Calculated properties

Q: What does PBE give for the (110) surface of SbSe4V (space group Imma) (7.7 Å film)?
A: The work function is 5.0 eV.

Q: What does PBE give for the (100) surface of Ge2PdPt (space group Pmn21) (5.5 Å film)?
A: The work function is 4.5 eV.

Q: What does PBEsol give for a (001) thin film of scandium monoselenide (about 8 Å thick, with Mn for the outermost Sc)?
A: The work function is 4.1 eV.

Task: estimate the LDA result for the (010) surface of Ca3Au (space group Pnma) (9.7 Å film).
Answer: work function 2.8 eV

In the lab, C (P63/mmc) shows a work function of 4.8 eV (film, 7 layers, Kelvin probe force microscopy in ultra-high vacuum).
Task: estimate the HSE06 result for a two-dimensional crystal of carbon (space group Fmmm) (3 layers) (remark: doubtful).
Answer: work function 4.3 eV

Q: What does PBEsol give for the (10-10) surface of GaMgY (space group P-62m) (6.2 Å film)?
A: The work function is 3.1 eV.

Q: What does LDA give for the (001) surface of beta-ZrSi (space group Cmcm) (13.2 Å film)?
A: The work function is 3.8 eV.

Task: estimate the PBEsol result for the (110) surface of CdSr (space group Pm-3m) (11.2 Å film).
Answer: work function 2.8 eV

Task: estimate the PBE+D3(BJ) result for a two-dimensional crystal of MoReS4 (space group Pm) (2 layers).
Answer: work function 4.4 eV

Task: estimate the PBEsol result for the (001) surface of rutile-type iridium oxide (7.9 Å film).
Answer: work function 5.1 eV

Task: estimate the PBE result for the (100) surface of MnP-type palladium monosilicide (13.9 Å film).
Answer: work function 4.9 eV

Experiment gives Lu (hcp, P63/mmc) a work function of 3.3 eV.
Task: estimate the PBE result for the (0001) surface of lutetium (space group P63/mmc) (8.0 Å film).
Answer: work function 2.7 eV